Formula, Symmetry, Functional, Result
NaY2S3, "P-3m1, No. 164", PBEsol, atomic volume 21.4 Å3/atom
BaSr2AlO4F, "I4/mcm, No. 140", an estimate of Ce³⁺'s light (r²SCAN+U ΔSCF and a learned potential's force constants), "Ce(III) luminescence Stokes shift (est.) 0.12 eV; est. emission FWHM per band (Ce³⁺ doublet, 300 K) 139 meV"